Computed values

| Compound | Space group | System | observed | Theory | Remark | Result |
|---|---|---|---|---|---|---|
| CuAu-I-type MnNi | - | at a pressure of 12 GPa | - | r2SCAN | - | net magnetization 0.00 μ_B/atom |
| tetragonal CaTiO3 | I4/mcm | +2.25% uniaxial strain along [100], other dimensions held | - | PET-MAD-S 1.6 (machine-learned potential) | - | total energy per atom referenced to zero strain 5.145 meV per atom; uniaxial stress (+ tensile, − compressive) 6.406 GPa |
| NiAuSn8 | C222 | -2.25% strain applied along the [010] axis | - | PBE | - | electronic density of states near the Fermi level (within about 0.2 eV) 0.367 states/eV per atom |
| ordered SnS0.2Te0.8 | I4/mmm | +1% biaxial (001) strain at constant perpendicular cell length | - | PET-OMAD-S (machine-learned potential) | - | total energy per atom referenced to zero strain 2.191 meV per atom; ⟨σ_∥⟩ (tension positive) 1.169 GPa |
| BaTi2O5 | C2/m | biaxial ε_∥ = +1.5%, (001) plane | BaTi2O5 (C2): optical gap 3.4 eV (roughly, at an unstated temperature, from the optical absorption edge, on a single crystal) | PBE | - | calculated VBM–CBM gap 1.80 eV |
| K2CuAsCl6 | Fm-3m | - | - | rSCAN | - | m_e* 0.35 m_e |
| Si2CGe | P3m1 | -0.5% biaxial strain in the (0001) plane | - | PBE | - | electronic density of states near the Fermi level (within about 0.4 eV) 0.230 states/eV per atom |
| ordered In0.5Ga0.5Se0.5Te0.5 | Cm | - | - | MS2 | - | calculated VBM–CBM gap 0.00 eV |
| Bi5Sb3 | R3m | - | - | PBE | - | shear modulus (VRH average) 16.17 GPa; VRH Young's modulus 41.38 GPa; C11 73.64 GPa; C12 24.86 GPa; C13 19.62 GPa; C33 32.14 GPa |
| GeSi9 | R3m | -1.5% biaxial strain in the (0001) plane | - | LDA | doubtful: the gap is so narrow that the bands may be inverted | m_e* 0.26 m_e |
| Sn2SeH2 | C2/m | - | - | rev-vdW-DF2 | - | ΔH_f 0.01 eV per atom |
| Cs2PdC2 | P-3m1 | - | - | GW (G0W0 from PBE) | - | calculated VBM–CBM gap 2.35 eV |
| AuBiAsBr | R3m | +1.6% strain applied along the [1-100] axis | - | PBE+D3(BJ) | - | calculated VBM–CBM gap 0.00 eV |
| In4N2PSb | Cm | -1% biaxial strain in the (001) plane | - | PET-OMat-S (machine-learned potential) | - | average volume per atom 22.7 Å³ per atom |
| Al2S3 | Cc | biaxial ε_∥ = -1.5%, (001) plane | - | PBEsol | - | m_e* 0.47 m_e |
| zincblende AlP | - | using the GaP cell parameters | unstrained AlP (zincblende, F-43m): smallest direct gap 3.63 eV (4 K, optical) | PBE0@PBE | - | calculated minimum direct energy gap 4.657 eV |